{"compound": "hexagonal BaAuP", "space_group": "P63/mmc", "method": "HSEsol", "magnetization M [Bohr magnetons per atom]": 0.0}
{"compound": "Ag2Be2SnS5", "space_group": "P21", "method": "r²SCAN+rVV10", "cell volume per atom [Å3/atom]": 19}
{"compound": "BaMnRuH6", "space_group": "Cc", "method": "DFT-r2SCAN", "E(lowest non-FM order) − E(FM) [meV per magnetic atom]": -32.7}
{"compound": "perovskite CaCoH3", "method": "DFT-r2SCAN", "ΔH_f [eV atom⁻¹]": -0.5}
{"compound": "monoclinic FeNi3GaGe3", "space_group": "Pm", "method": "DFT-PBEsol", "modulus of rigidity [GPa]": 60, "modulus of elasticity [GPa]": 160}
{"compound": "TaTc2O9", "space_group": "P-3m1", "method": "DFT-r2SCAN", "magnetization M [Bohr magnetons per atom]": 0.0}
{"compound": "orthorhombic ZrTi2Co", "space_group": "Cmcm", "method": "isotropic Eliashberg theory in r²SCAN", "isotropic Eliashberg T_c (r2SCAN) [K]": 10.5}
{"compound": "triclinic Mg2MnSc2V3O2(PO4)4(OH)F", "space_group": "P1", "method": "r²SCAN+U", "maximum local moment m_max [Bohr magnetons]": 4.10, "spontaneous magnetization [T]": 0.00, "E(lowest non-FM order) − E(FM) [meV per magnetic atom]": -45}
{"compound": "tetragonal NiMo2O6", "space_group": "P42/mnm", "method": "r²SCAN+U", "cell volume per atom [Å3/atom]": 11}
{"compound": "tetragonal ThVO4", "space_group": "I41/a", "method": "DFT-HSE06", "calculated E_gap [eV]": 2.5}
{"compound": "Hg2GeTe4", "space_group": "I-4", "method": "r²SCAN+rVV10", "calculated smallest valence-to-conduction band separation at the same k-point [eV]": 0.43, "observed": "band gap 0.4 eV (polycrystal, Goldsmid-Sharp estimate from the measured Seebeck maximum)"}
{"compound": "monoclinic AlHf3N5", "space_group": "C2/m", "method": "DFT-r2SCAN", "ΔH_f [eV atom⁻¹]": -1.8}
{"compound": "ZnScNb2N5", "space_group": "Cm", "method": "DFT-r2SCAN", "crystal density [g/cm³]": 5.69, "signed distance to the hull of all other phases (positive above) [meV/atom]": 88, "cohesive energy per atom [eV atom⁻¹]": 5.81, "DOS(E_F) [per eV per atom]": 0.15}
{"compound": "W4Sb2Se11", "space_group": "P1", "method": "DFT-HSE06", "calculated smallest valence-to-conduction band separation at the same k-point [eV]": 1.90, "calculated band gap including spin-orbit coupling [eV]": 1.40}
{"compound": "orthorhombic CrGe3", "space_group": "Pmma", "system": "without spin polarization", "method": "DFT-r2SCAN", "cell volume per atom [Å3/atom]": 20}
{"compound": "monoclinic BaRhF5", "space_group": "P21/c", "system": "without spin polarization", "method": "DFT-r2SCAN", "ΔH_f [eV atom⁻¹]": -2.9}
{"compound": "MnV3O6", "space_group": "P1", "method": "r²SCAN+U", "magnetization M [Bohr magnetons per atom]": 0.0}
{"compound": "orthorhombic Ca3LaGaSb4", "space_group": "Cmcm", "method": "DFT-r2SCAN", "ΔH_f [eV atom⁻¹]": -1.1}
{"compound": "tetragonal SrSc3As3", "space_group": "P4/nmm", "method": "DFT-r2SCAN", "cell volume per atom [Å3/atom]": 25}
{"compound": "trigonal LaHfO", "space_group": "P3", "method": "DFT-r2SCAN", "crystal density [g/cm³]": 9.57, "cohesive energy per atom [eV atom⁻¹]": 6.36, "DOS(E_F) [per eV per atom]": 0.529}
{"compound": "monoclinic VCu3P2", "space_group": "Cm", "method": "r²SCAN+rVV10", "remark": "the magnetic order is undecided", "magnetization M [Bohr magnetons per atom]": 0.0}
{"compound": "TaW2N5", "space_group": "P31m", "method": "DFT-r2SCAN", "crystal density [g/cm³]": 12.12, "signed distance to the hull of all other phases (positive above) [meV/atom]": 79, "cohesive energy per atom [eV atom⁻¹]": 6.68}
{"compound": "monoclinic Ru2WO7", "space_group": "P21/c", "method": "r²SCAN+rVV10", "maximum local moment m_max [Bohr magnetons]": 0.87}
{"compound": "orthorhombic Sc2BC2F", "space_group": "Pnma", "method": "DFT-HSE06", "calculated E_gap [eV]": 0.7}